GGA-PBE predicts that zinc-blende InP (F-43m) (at 4 GPa) has a computed bandgap energy of 0.96 eV. Experimentally, InP (cubic (-43m), F-43m) at ambient pressure has a band gap of 1.35 eV.
GGA-PBEsol gives Li3Sb (Fm-3m) (remark: without LO-TO splitting) a highest phonon wavenumber at q = 0 (without LO–TO splitting) of 344 cm⁻¹.
r2SCAN meta-GGA gives AlC2 (P6/mmm) (in the unit cell of AlB2) a mean nearest-neighbour distance of 1.945 angstrom and a ⟨d⟩ from the C site to its 3 NNs of 1.729 angstrom.
r2SCAN meta-GGA predicts that CsCl-type SrCd (sheared by +2.25% between the [001] and [110] axes) has a D(E) averaged from about 0.2 eV below to about 0.2 eV above E_F of 0.688 states/eV per atom, an average Fermi velocity of 6.244 10⁵ m/s, an energy relative to the unstrained structure of 1.059 meV/atom and a shear stress τ of 0.457 GPa.
GFN1-xTB (tight binding) gives zinc-blende GaAs (F-43m) (-3% biaxial strain in the (111) plane) an average volume per atom of 23.1 Å^3/atom. Experimentally, unstrained GaAs (F-43m) has a volume of 22.59 Å³/atom (diffraction).
GGA-PBEsol gives potassium telluride (Fm-3m) a computed minimum direct band gap of 2.253 eV.
PBE0 gives osmium disulfide (Pnnm) a computed bandgap energy of 1.56 eV. Experimentally, OsS2 (Pa-3) has an optical gap of 2.0 eV (298 K).
SevenNet-l3i5 (machine-learned potential) predicts that hexagonal nickel antimonide (+3% axial strain in the [0001] direction) (remark: without LO-TO splitting) has a highest phonon wavenumber at q = 0 (without LO–TO splitting) of 208 cm⁻¹.
DFT-LDA predicts that ordered ZnTe0.25Se0.75 (P-43m) has a longitudinal sound velocity v_l (polycrystalline) of 4.331 km s⁻¹, a shear sound speed (polycrystalline) of 2.270 km s⁻¹ and a Debye temperature from elastic wave velocities of 266.3 K.
GGA-PBEsol predicts that Sr2CaNSb (P4/mmm) has a Debye temperature from elastic wave velocities of 344.7 K.
r2SCAN meta-GGA gives B2 CuPd (Pm-3m) (remark: doubtful) a resistivity ρ at 300 K of 3.7 μΩ-cm. When it is measured, the resistivity is 5.48 μΩ cm (polycrystal, 295 K, resistometry).
PBEsol on HSE06 bands with spin–orbit coupling predicts that B2NP (P-4m2) has an in-plane (ab) hole mobility at 300 K of 263.2 cm2/V·s, a hole mobility μ_h along [001] at 300 K of 190.0 cm2/V·s, a ⟨μ_h⟩ in the strained plane (300 K) of 263.2 cm2/V·s and a hole mobility perpendicular to the strained plane at 300 K of 190.0 cm2/V·s.
MACE-MPA-0 (machine-learned potential) gives TiWC (P3m1) a bulk modulus B_0 of 262 GPa.
r2SCAN meta-GGA gives hexagonal diamond silicon (P63/mmc) (under biaxial strain of +3% in the (0001) plane) an energy relative to the unstrained structure of 25.88 meV/atom and an average of the two in-plane principal stresses (tension taken as positive) of 6.529 GPa.
GGA-PBE predicts that KF (Fm-3m) has a bulk modulus B_0 of 30 GPa. In experiments on KF (Fm-3m), the bulk modulus is 30.7 GPa (298 K, compressibility).
PET-OMAD-S (machine-learned potential) predicts that Ti2Pt2GeSi (P-4m2) (+4.5% shear strain between [001] and [110]) has an isotropic average of the lattice thermal conductivity tensor at 300 K of 21.53 W/(m K), an in-plane (⊥ c) lattice thermal conductivity at 300 K of 21.81 W/(m K), a phonon thermal conductivity along the c-axis at 300 K of 20.98 W/(m K) and an isotropic average of the lattice thermal conductivity tensor at 300 K in the absence of isotopic disorder of 22.07 W/(m K).
GGA-PBE predicts that AlB2-type niobium diboride (P6/mmm) has an average volume per atom of 9.4 Å^3/atom.
GGA-PBEsol predicts that ceria (CeO2) (Fm-3m) (remark: without LO-TO splitting) has a highest phonon wavenumber at q = 0 (without LO–TO splitting) of 435 cm⁻¹. When it is measured, the highest zone-centre phonon is 464 cm⁻¹ (cubic fluorite, ceramic, 300 K, Raman scattering).
r2SCAN meta-GGA gives B2 ruthenium aluminide (at 10 GPa) (remark: without LO-TO splitting) a highest phonon wavenumber at q = 0 (without LO–TO splitting) of 350 cm⁻¹.
GGA-PBEsol predicts that ZnO (F-43m) has a computed bandgap energy of 0.62 eV. In the lab, it shows a band gap of 3.27 eV (zinc blende).
PBEsol on HSE06 bands with spin–orbit coupling predicts that zinc blende boron arsenide (under biaxial strain of +2% in the (001) plane) has an isotropic average of the electron mobility at T = 300 K of 1969 cm2/V·s, an electron mobility (strain-plane average, 300 K) of 2735 cm2/V·s, an out-of-plane electron mobility at 300 K under in-plane strain of 437.3 cm2/V·s, a μ_h (300 K, directional average) of 8208 cm2/V·s, a ⟨μ_h⟩ in the strained plane (300 K) of 8517 cm2/V·s and a hole mobility perpendicular to the strained plane at 300 K of 7591 cm2/V·s.
GGA-PBEsol predicts that alpha′-Ag3In (Pm-3m) (under biaxial strain of -1.5% in the (001) plane) (remark: without LO-TO splitting) has a highest phonon wavenumber at q = 0 (without LO–TO splitting) of 160 cm⁻¹.
GGA-PBEsol gives cubic rubidium sulfide (+1.5% axial strain in the [001] direction) a longitudinal sound velocity v_l (polycrystalline) of 3.083 km s⁻¹, a shear sound speed (polycrystalline) of 1.638 km s⁻¹ and a Debye temperature from elastic wave velocities of 162.8 K.
PBEsol on HSE06 bands with spin–orbit coupling gives rutile germanium dioxide (under biaxial strain of -1.2% in the (001) plane) an isotropic average of the electron mobility at T = 300 K of 417.8 cm2/V·s, an electron mobility (strain-plane average, 300 K) of 363.9 cm2/V·s and an out-of-plane electron mobility at 300 K under in-plane strain of 525.6 cm2/V·s.